| crystal | symmetry | method | atomic volume [Å³ per atom] | measured |
|---|---|---|---|---|
| CdCu2GeS2Te2 | Fmm2, no. 42 | r²SCAN | 24 | - |
| AsCoHf | Pnma, no. 62 | r²SCAN | 15 | - |
| CaAl9ZrO15(BO3) | P63/m | r²SCAN | 9 | CaAl9ZrO15(BO3) (P63): volume = 9.29 Å³/atom (diffraction) |
| CrF12Ta2 | P-1, no. 2 | r²SCAN+U+rVV10 | 14 | - |
| Cl8FeLi6 | I4/mmm, no. 139 | r²SCAN+U | 18 | - |
| N2SiTi4 | Cmcm, no. 63 | r²SCAN | 12 | - |
| AsCaSbSrZn | Cmc21, no. 36 | r²SCAN+rVV10 | 27 | - |
| B4H16KY | Cmcm, no. 63 | r²SCAN | 11 | - |
| Al5W | P6322, no. 182 | r²SCAN | 15 | - |
| trirutile Cr2MoO6 | - | r²SCAN+U | 10 | - |
| AlCCo2La2 | Immm, no. 71 | r²SCAN | 19 | - |
| O3SrZn2 | Immm, no. 71 | r²SCAN | 12 | - |
| Ag2CdGeTe4 | I-42m, no. 121 | r²SCAN+rVV10 | 32 | - |
| H2Na2Ni3O10P2 | C2/m, no. 12 | r²SCAN+U | 10 | - |
| LiO2V | C2/m, no. 12 | r²SCAN+U | 9 | - |
| perovskite FeMn2O6Sb | - | r²SCAN+U | 11 | - |